Calculated properties

crystal  symmetry  system  experimental value  functional  remark  result
Ta3C2Si  P63/mmc, no. 194  -  -  PBEsol  -  elastic constant C33 351.8 GPa; elastic constant C44 196.2 GPa; Poisson's ratio (Hill average) 0.307; longitudinal speed of sound in a polycrystal 5.669 km/s; transverse speed of sound in a polycrystal 2.993 km/s; elastic Debye temperature 427.8 K
Ti5C2N3  C2/m  +1.5% biaxial strain in the (001) plane  -  PET-OMat-S (machine-learned potential)  -  energy relative to the unstrained cell 7.349 meV/atom; mean in-plane stress, positive in tension 7.796 GPa
ordered Ga0.75Al0.25P0.75As0.25  Cm, no. 8  +3% uniaxial strain along [010]  -  r²SCAN+rVV10  -  mean electron mass 0.40 electron masses
PtCoFe2  Amm2, no. 38  -  -  r²SCAN  -  calculated band gap 0.00 eV
Zn4CuMgO6  P3m1, no. 156  -  -  r²SCAN  doubtful  density of states within about 0.4 eV of the Fermi level 0.184 states/eV per atom; spin polarisation near the Fermi level -80.48 %
CuGaO2  P3m1  -  -  HSE06  -  net moment 0.03 μB per atom
MgGeN2  P-6m2, no. 187  -  MgGeN2 (Pna21): band gap 4.28 eV (film, optical transmittance)  LDA  -  calculated band gap 0.00 eV
ordered W0.5Mo0.5Te2  -  sheet  -  PBEsol  -  work function 4.47 eV
cubic SnSrO3  Pm-3m, no. 221  -  -  PBEsol  -  mean electron mass 0.20 electron masses
V2Tl4O7  P-3m1, no. 164  +2% uniaxial strain along [1-100]  unstrained V2Tl4O7 (P-3m1): volume 18.17 Å³/atom (293 K, diffraction)  PET-MAD-S 1.6 (machine-learned potential)  -  volume 18.5 Å³ per atom
paraelectric CsH2PO4  -  -1.5% uniaxial strain along [001]  CsH2PO4 (monoclinic, paraelectric room-temperature phase, P21/m): a = 7.907, b = 6.388, c = 4.888 Å (300 K, powder X-ray diffraction, on the paper's own axes); unstrained CsH2PO4 (monoclinic, P21/m): density 3.2 g/cm³  r²SCAN  -  lattice constant a 4.923 Å; lattice constant b 6.326 Å; lattice constant c 7.764 Å; density 3.307 g/cm³; mean distance to the nearest neighbour 1.465 Å; shortest distance from P to its first shell of neighbours 1.503 Å
Sn2Cu3Ag3  Pm, no. 6  -  -  PET-OMAD-S (machine-learned potential)  -  shear modulus (Hill average) 32.49 GPa; Young's modulus (Hill average) 88.21 GPa